Computed values

Pd5Hg (Cmmm); PET-OMat-S (machine-learned potential); shear modulus (Hill average): 35.21 GPa; Young's modulus (Hill average): 97.76 GPa; Poisson's ratio (Hill average): 0.388; longitudinal speed of sound in a polycrystal: 3.920 km/s; transverse speed of sound in a polycrystal: 1.676 km/s; elastic Debye temperature: 223.0 K
Ca2V2O7 (P-1); DFT-r2SCAN; static dielectric constant: 13.6
RhCo4 (R-3m); DFT (LDA); density of states within about 0.2 eV of the Fermi level: 1.473 states/eV per atom; spin polarisation near the Fermi level: -32.21 %; largest spin moment on one atom: 1.621 μB
VGeO4 (I-4), -1% axial strain in the [001] direction; DFT (LDA); density of states within about 0.2 eV of the Fermi level: 0.559 states/eV per atom; spin polarisation near the Fermi level: 99.70 %; largest spin moment on one atom: 0.875 μB
Sc2PdAg (Fm-3m); PET-OMAD-S (machine-learned potential); volume: 18.3 Å³/atom
PtAsS (Pmn21); DFT-HSE06 (remark: doubtful: it includes the strain energy of another functional's geometry); formation energy: -0.43 eV/atom
Sc3Zn2Cd (P4/mmm), on the lattice of Sc3Zn2In; DFT-PBEsol; density of states within about 0.2 eV of the Fermi level: 0.973 states/eV per atom; Drude plasma energy (mean over directions): 3.509 eV; Drude plasma energy (in the basal plane): 3.572 eV; Drude plasma energy (along c): 3.379 eV; resistivity times mean free path, ρλ (mean over directions): 13.00 10⁻¹⁶ Ω m²; resistivity times mean free path, ρλ (in the basal plane): 12.80 10⁻¹⁶ Ω m²
ZnBiO2I (I4mm); DFT-HSE06; formation energy: -1.06 eV/atom
Sn2CrMoS8 (P3m1); r2SCAN+rVV10 (remark: not the ground state; doubtful: differences from other cells or methods may come from unequal k-meshes, smearings or other settings); lowest optical phonon at the zone centre (negative if imaginary): -54.26 cm⁻¹
HfZrPtTe5S (Cm); DFT-HSE06; calculated band gap: 0.45 eV
ordered RbZnP0.5As0.5 (P-6m2); DFT-PBEsol; lowest optical phonon at the zone centre (negative if imaginary): 45.15 cm⁻¹
ordered CsCuClI0.5Br0.5 (Amm2), +4.5% axial strain in the [001] direction; DFT-HSE06 (remark: without LO-TO splitting); highest zone-center phonon frequency: 227 cm-1
KGaSnS4 (I-4); vdW-DF2; formation energy: -0.86 eV/atom
body-centered cubic Nb, -0.75% axial strain in the [001] direction; DFT-PBEsol; volume: 17.4 Å³/atom; vs experiment: unstrained Nb (Im-3m): volume 18.07 Å³/atom (diffraction)
Nb3N2 (R-3c); HISS+SOC; volume: 12.1 Å³/atom
Nb2MoRu4Cu (P4/mmm); DFT-PBEsol; elastic constant C33: 306.7 GPa; elastic constant C44: 124.5 GPa; Poisson's ratio (Hill average): 0.382; longitudinal speed of sound in a polycrystal: 5.726 km/s; transverse speed of sound in a polycrystal: 2.503 km/s; elastic Debye temperature: 345.5 K
ZrMn2O6 (P-31m), P = 5 GPa; DFT-PBEsol (remark: not the ground state; without LO-TO splitting); highest zone-center phonon frequency: 776 cm-1
RbK2TlCl4 (P2/m); AK13 (remark: doubtful); mean electron effective mass: 3.50 m_e
Cs2ZnTiTe4 (I-42m); DFT-r2SCAN; volume: 37.9 Å³/atom
Au5Ag (P-62m); DFT (LDA); density of states within about 0.2 eV of the Fermi level: 0.287 states/eV per atom
GaIn4As3N2 (Imm2); DFT (LDA) (remark: doubtful: it includes the strain energy of another functional's geometry); energy of mixing from GaIn4N5 and GaIn4As5 in the Imm2 structure: 107.4 meV/atom
In7N2P4As (R3m), -0.75% axial strain in the [11-20] direction; PET-MAD-S 1.6 (machine-learned potential); volume: 22.8 Å³/atom
Ba3TaN3 (Cmcm); DFT-r2SCAN; mean electron effective mass: 0.43 m_e
LaPtP (P-6m2); PET-OMAD-S (machine-learned potential); volume: 20.5 Å³/atom